Simulation summary

compound & symmetry & system & method & compression modulus [GPa] & measured \\
\hline
B1 ZnTe & - & - & PET-OMat-S (machine-learned potential) & 56 & ZnTe (cubic ZnS type, F-43m): bulk modulus 51 GPa (mean cation polyhedral modulus, equals crystal's by symmetry) \\
Li2NbOsN6 & R-3 & - & MACE-MPA-0 (machine-learned potential) & 67 & - \\
Ni₃Pd₃Sb₂ & I4̄m2 & - & MACE-MPA-0 (machine-learned potential) & 141 & - \\
TaNb₃N₄ & C2 & - & MACE-MPA-0 (machine-learned potential) & 352 & - \\
chalcopyrite AgInS2 & I-42d & - & GGA-PBE & 52 & bulk modulus 54.1 GPa (chalcopyrite) \\
W₃AlC₂ & P6₃/mmc & - & PET-OMat-S (machine-learned potential) & 231 & - \\
Ti4NbN5 & Immm & - & SevenNet-0 (machine-learned potential) & 290 & - \\
Sc₃BN₄ & I4/mmm & - & GGA-PBE & 170 & - \\
Pt₂IrNiSi₄ & Pm & - & MACE-MPA-0 (machine-learned potential) & 190 & - \\
Li₆SiWO₈ & Pm & - & PET-OMAD-S (machine-learned potential) & 64 & - \\
RuNiAl2 & Fm-3m & - & GGA-PBEsol & 196 & - \\
BBiO₄ & I4̄ & - & PET-OMat-S (machine-learned potential) & 26 & - \\
YSc₂In₂N₅ & Cm & - & MACE-MPA-0 (machine-learned potential) & 165 & - \\
NbTaC2 & P4/mmm & - & GGA-PBE & 314 & - \\
LaTe & Fm3̄m & in the unit cell of LaSe & GGA-PBEsol & 130 & unstrained LaTe (Fm-3m): bulk modulus 55 GPa \\
Cs₂GeF₆ & Fm3̄m & - & GGA-PBE & 15 & - \\
Hf₃Si₃N₈ & P6̄ & - & GGA-PBEsol & 159 & - \\
Pd₃Ni₃GeSi₂ & P6̄ & - & PET-OMat-S (machine-learned potential) & 173 & - \\
YAlN₂ & P4̄m2 & - & PET-MAD-S 1.6 (machine-learned potential) & 146 & - \\
FePtPd₂Ni₄ & P4mm & - & PET-OMat-S (machine-learned potential) & 170 & - \\
SrHfSb2Te2 & P4mm & - & GGA-PBE & 52 & - \\
YSc2N3 & Immm & - & GGA-PBEsol & 194 & - \\
Nb₂HfSi₆ & C222 & - & PET-OMat-S (machine-learned potential) & 160 & - \\
MgCoNi₂C & P4/mmm & - & GGA-PBEsol & 202 & - \\